Within optB88-vdW, CsGeSbI6 [P312, #149] (at 4 GPa) is found to have a mean atomic volume of 39.6 Å^3/atom. BeZnSn2P2As2 [P1] was studied in DFT (PBEsol), where its mean atomic volume equals 22.1 Å^3/atom. Within r2SCAN meta-GGA, In3GaTeS3 [Pm, #6] is found to have a mean atomic volume of 26.2 Å^3/atom. Within r²SCAN0, In5AlNP5 [Cm, #8] is found to have a mean atomic volume of 22.5 Å^3/atom. Within vdW-DF2, Lu3RhNi2 [P4/mmm, #123] is found to have a mean atomic volume of 19.6 Å^3/atom. Within r2SCAN meta-GGA, Ga2B4As3Sb3 [P3m1] (-1% biaxial strain in the (0001) plane) is found to have a mean atomic volume of 18.6 Å^3/atom. Within MS2, TiMoAl [P63/mmc, #194] is found to have a mean atomic volume of 15.5 Å^3/atom. Within MACE-MPA-0 (machine-learned potential), ScTaN2O [Ima2, #46] (remark: doubtful) is found to have a mean atomic volume of 11.9 Å^3/atom. Within r2SCAN meta-GGA, InAl6Sb7 [R3m, #160] is found to have a mean atomic volume of 30.2 Å^3/atom. Ti2BP [P63/mmc, #194] was studied in PET-OMAD-S (machine-learned potential), where its mean atomic volume equals 13.1 Å^3/atom. Ga2AlP2As [I-4m2, #119] (under biaxial strain of -0.75% in the (001) plane) was studied in DFT-LDA, where its mean atomic volume equals 20.6 Å^3/atom. AgHg2GaO4 [I-42m, #121] was studied in DFT (PBEsol), where its mean atomic volume equals 15.3 Å^3/atom. Zr6Nb [R-3, #148] was studied in MACE-MPA-0 (machine-learned potential), where its mean atomic volume equals 22.6 Å^3/atom. AuAgCu2 [P4/mmm, #123] was studied in DFT (PBEsol), where its mean atomic volume equals 14.1 Å^3/atom. Within HSE06 hybrid DFT, indium monoselenide (InSe) [Pnnm, #58] is found to have a mean atomic volume of 28.1 Å^3/atom. Within HISS, TiAgAl [P63/mmc, #194] is found to have a mean atomic volume of 16.5 Å^3/atom. Within DFT (PBEsol), ordered Mg0.75Zn0.25O [C2/m, #12] (at 3 GPa) is found to have a mean atomic volume of 9.3 Å^3/atom. Within EAM (force field), CoPdNi4 [P2/m] is found to have a mean atomic volume of 11.7 Å^3/atom. TaPt [P4/nmm, #129] (under biaxial strain of -1.5% in the (100) plane) was studied in EAM (force field), where its mean atomic volume equals 17.1 Å^3/atom. Within HISS, Ta2Si [P-3m1] is found to have a mean atomic volume of 17.4 Å^3/atom. Ra2ZnTeO6 [Fm-3m, #225] was studied in PET-MAD-S 1.6 (machine-learned potential), where its mean atomic volume equals 14.3 Å^3/atom. Within DFT (PBEsol), Mg2ZnO3 [P-6m2] (+2% biaxial strain in the (0001) plane) is found to have a mean atomic volume of 11.4 Å^3/atom. Within DFT (PBEsol), TiCo2Ge [Fm-3m, #225] is found to have a mean atomic volume of 12.0 Å^3/atom. CdHgZn5S7 [R3m, #160] was studied in CAM-B3LYP, where its mean atomic volume equals 21.6 Å^3/atom. WCuAl4 [P4/mmm, #123] was studied in DFT-LDA, where its mean atomic volume equals 16.5 Å^3/atom. Within PBEsol+U, MgZrO3 [R32] is found to have a mean atomic volume of 12.4 Å^3/atom. Within DFT-LDA, sudovikovite (platinum diselenide) is found to have a mean atomic volume of 20.1 Å^3/atom. In the lab, PtSe2 (P-3m1) shows a volume of 20.18 Å³/atom (diffraction). Within DFT (PBEsol), YInSe2 [Amm2, #38] is found to have a mean atomic volume of 23.3 Å^3/atom. ordered Hf0.5Zr0.5Mo [Fm-3m, #225] was studied in r2SCAN meta-GGA, where its mean atomic volume equals 18.3 Å^3/atom. fcc gold was studied in PET-MAD-S 1.6 (machine-learned potential), where its mean atomic volume equals 17.8 Å^3/atom. In experiments on Au (Fm-3m), the volume is 16.88 Å³/atom (293 K, diffraction). Ca2LaNbO6 [R3] (-2% biaxial strain in the (0001) plane) was studied in r2SCAN meta-GGA, where its mean atomic volume equals 14.1 Å^3/atom. CsRb2Bi [Fm-3m] was studied in MS2, where its mean atomic volume equals 47.0 Å^3/atom.